formula  symmetry  case  functional  calculated band gap [eV]  experimental value
baddeleyite-type NbNO  -  -  AM05  1.53  NbNO (P21/c): band gap 2.1 eV (film)
ordered In0.5Al0.5N  R-3m  (11-20) slab, 4.6 Å thin film  PBEsol  0.00  In0.5Al0.5N (alloy, wurtzite, P63mc): optical gap 2.56 eV (film, sputtered on sapphire, degenerate n-type 10^20-10^21 cm-3, Burstein-Moss shifted)
WSiGe  Cmmm  (010) slab, 11.9 Å thin film  RPBE  0.00  -
PtZnAl4  I422  -  PBE  0.00  -
ZrTiN2O  Cc  (010) slab, 8.1 Å thin film  PBE  1.77  -
HfZrS4  C2/m  sheet, 3 layers  optB88-vdW  1.05  -
Bi2Sb4Se2Te7  Cm  sheet, number of layers: 2  PBE+D3(BJ)  0.41  -
ordered Rb0.5K0.5H  R-3m  (11-20) slab, 6.2 Å thin film  HSE06+D3(BJ)  3.06  -
alpha-GeSe  Pnma  -  HSE06  1.14  band gap 1.0 eV (single crystal, optical absorption)
InGaAlAs3  -  (010) film, t_film ≈ 10 Å, surface ∥ parent {100}_tet  PBE+D3  0.80  -
ordered Ga0.75Al0.25As  P3m1  (11-20) slab, 6.0 Å thin film  r²SCAN  1.18  Ga0.75Al0.25As (alloy, F-43m): band gap 1.81 eV (film, 300 K, direct, reflectivity)
WTeSe  P6_3mc  -  SCAN  0.94  -